Comparing methods with experiment: formation energy

Na3WN3 (Cc). In the lab it is -358.7 kJ/mol, or -0.5311 eV/atom (formation enthalpy, high-temperature calorimetry). Calculations give -0.5 eV/atom with HSE06+D3, -0.443 eV/atom with hybrid DFT (HSE06), -0.474 eV/atom with DFT (PBE), -0.62 eV/atom with r²SCAN+rVV10, -0.609 eV/atom with DFT (r2SCAN) and -0.636 eV/atom with PET-MAD-S 1.6 (machine-learned potential).

HI3O8 (P21/c). Experiment gives -92.2 kcal/mol, or -0.333 eV/atom (formation enthalpy, 298 K) and -385.8 kJ/mol, or -0.3332 eV/atom (formation enthalpy, 298 K). Calculations give -0.375 eV/atom with r²SCAN+D4 and -0.397 eV/atom with r²SCAN+rVV10.

ThAl2 (P6/mmm). In the lab it is -140 kJ/mol, or -0.485 eV/atom (formation enthalpy, 298 K, direct synthesis calorimetry). Calculations give -0.447 eV/atom with MACE-MPA-0 (machine-learned potential), -0.494 eV/atom with r²SCAN+rVV10, -0.418 eV/atom with DFT (PBEsol), -0.467 eV/atom with SevenNet-l3i5 (machine-learned potential), -0.404 eV/atom with DFT (LDA), -0.425 eV/atom with LDA+SOC, -0.501 eV/atom with DFT (r2SCAN) and -0.445 eV/atom with DFT (PBE).

CaAl2SiO6 (C2/c). Measurements give -3279 kJ/mol, or -3.3989 eV/atom (formation enthalpy, Ca-Al pyroxene, 298 K). Calculations give -3.237 eV/atom with DFT (r2SCAN).